Calculated properties

We ran optB88-vdW on monoclinic Mo2 Re1 S8 W1 (Cm, no. 8) (-3% uniaxial strain parallel to [010]) and found that its density of states within about 0.4 eV of the Fermi level is 0.215 states/eV per atom. We ran PBE+D3(BJ) on tetragonal Br2 Lu1 O2 Sc1 (P4mm, no. 99) ((001) in-plane biaxial strain of -1.2%) and found that its energy relative to the unstrained cell is 3.384 meV/atom and its mean in-plane stress, positive in tension is -2.396 GPa. When rhombohedral C2 Si1 Ta1 (R3m, no. 160) is calculated with DFT-PBEsol, the volume is 12 Å³/atom. When hexagonal hafnium disilicide (HfSi2) (P6/mmm, no. 191) is calculated with MACE-MPA-0 (machine-learned potential), the volume is 17 Å³/atom. As measured, HfSi2 (Cmcm) has a volume of 16.23 Å³/atom (diffraction). We ran SevenNet-l3i5 (machine-learned potential) on trigonal Al1 Ga1 In1 Sb3 (P3m1, no. 156) (remark: without LO-TO splitting) and found that its highest zone-center phonon is 261 cm-1. When monoclinic Hf1 Si8 Ti1 Zr2 (Cm, no. 8) is calculated with PET-MAD-S 1.6 (machine-learned potential), the shear modulus (Hill average) is 92.69 GPa and the Young's modulus (Hill average) is 223.3 GPa. We ran GFN1-xTB (tight binding) on trigonal Mo1 S2 Se6 W3 (P3m1, no. 156) (-2% uniaxial strain parallel to [1-100]) and found that its volume is 18 Å³/atom. When tetragonal C2 Ti1 V1 (P4/mmm, no. 123) is calculated with DFT-PBE (remark: without LO-TO splitting), the highest zone-center phonon is 677 cm-1. We ran PET-OMat-S (machine-learned potential) on rhombohedral C5 N8 Si1 (R-3m, no. 166) (remark: without LO-TO splitting) and found that its highest zone-center phonon is 1285 cm-1. When tetragonal Co2 H4 Zr1 (I41/a, no. 88) (at the lattice parameters of ZrV2H4) is calculated with DFT-PBE, the mean distance to the nearest neighbour is 1.755 Å and the mean distance from the Co site to its 4 nearest neighbours is 1.723 Å. When trigonal Ga1 In3 S4 (P3m1, no. 156) is calculated with PET-OMat-S+D3(BJ) (machine-learned potential), the bulk modulus is 30 GPa. We ran PET-OMAD-S (machine-learned potential) on BaPbZr2O6 (Amm2) (at 9 GPa) and found that its volume is 14 Å³/atom. When ZB indium arsenide is calculated with DFT-PBE (remark: without LO-TO splitting), the highest zone-center phonon is 199 cm-1. As measured, it has a highest zone-centre phonon of 215 cm⁻¹ (polycrystal, far-infrared reflectivity). We ran GLLB-SC on tetragonal aluminum phosphate (AlPO4) (I-4, no. 82) and found that its electron effective mass is 0.61 m_e. When hexagonal Ga1 In1 Se2 (P-6m2, no. 187) is calculated with PBE+D3(BJ), the volume is 27 Å³/atom. When orthorhombic zinc tin nitride (ZnSnN2) (Ima2, no. 46) is calculated with revPBE+D3(BJ) (remark: doubtful), the density of states within about 0.2 eV of the Fermi level is 0.031 states/eV per atom. When hexagonal Hf1 Mn6 Sn6 (P6/mmm, no. 191) ((0001) in-plane biaxial strain of +1.5%) is calculated with LAK, the density of states within about 0.4 eV of the Fermi level is 0.647 states/eV per atom, the spin polarisation near the Fermi level is -40.68 % and the largest spin moment on one atom is 3.540 μB. Experimentally, unstrained Hf1 Mn6 Sn6 (P6/mmm) has an ordered moment of 2.18 μB (powder, for Mn, 2 K, neutron diffraction). When Sr2ZrTiO6 (P4/mmm) is calculated with DFT-r2SCAN (remark: doubtful), the electron effective mass is 0.73 m_e. We ran PBE0@PBE on H3AlO3 (P212121) and found that its theoretical smallest direct gap is 8.382 eV. We ran MACE-MPA-0 (machine-learned potential) on hexagonal Ga1 In1 S6 Sc2 (P-6m2, no. 187) and found that its bulk modulus is 77 GPa. When rhombohedral C3 Ge4 Si4 Sn3 (R3m, no. 160) is calculated with r²SCAN+rVV10, the formation energy is 0.4 eV/atom. We ran DFT-PBE on trigonal zinc silicon nitride (ZnSiN2) (P3m1, no. 156) ((0001) in-plane biaxial strain of +2.4%) and found that its lowest optical phonon at the zone centre (negative if imaginary) is 166.9 cm⁻¹. We ran PET-OMAD-S (machine-learned potential) on Sn3Sb4 (P63/m) (remark: without LO-TO splitting) and found that its highest zone-center phonon is 169 cm-1. When monoclinic Cd1 Cu2 O4 Sn1 (C2/m, no. 12) is calculated with DFT-PBEsol, the lattice constant a is 11.76 Å, the lattice constant b is 3.258 Å, the lattice constant c is 5.912 Å, the density is 6.293 g/cm³, the mean distance to the nearest neighbour is 1.912 Å and the β of the conventional cell is 100.5 °. We ran PW91 on TaGa3 (I4/mmm) (at 6 GPa) and found that its density of states within about 0.2 eV of the Fermi level is 0.189 states/eV per atom. We ran DFT-r2SCAN on CoGe (Pm-3m) (on the lattice of RuGe) and found that its magnetic moment is 0.5 μB/atom. We ran HSE06@PBE on cesium silver indium chloride double perovskite (Fm-3m, no. 225) (-2% uniaxial strain parallel to [111]) and found that its theoretical band gap is 2.2 eV. When vacancy-ordered double perovskite Cs2TeCl6 (Fm-3m) (+2% biaxial strain in the (001) plane) is calculated with GW (G0W0 from PBE), the theoretical band gap is 4.3 eV. Experiment gives unstrained Cs2TeCl6 (Fm-3m) an optical gap of 3.15 eV (powder, 300 K, UV-vis absorption). When monoclinic Ag1 Co2 Cu1 (P2/m, no. 10) ((001) in-plane biaxial strain of +1.5%) is calculated with DFT-PBEsol, the lattice constant a is 4.453 Å, the lattice constant b is 2.630 Å, the lattice constant c is 4.520 Å, the density is 9.565 g/cm³, the mean distance to the nearest neighbour is 2.586 Å and the shortest distance from Cu to its first shell of neighbours is 2.586 Å. When cubic Pt1 Si1 V1 (F-43m, no. 216) is calculated with DFT-PBE, the magnetic moment is 0.3 μB/atom. When trigonal Cd3 Mg1 O6 Zn2 (P3m1, no. 156) is calculated with SevenNet-0 (machine-learned potential), the bulk modulus is 103 GPa. When orthorhombic N2 Nb1 Ta1 (Pmm2, no. 25) is calculated with DFT-PBEsol, the bulk modulus is 351 GPa.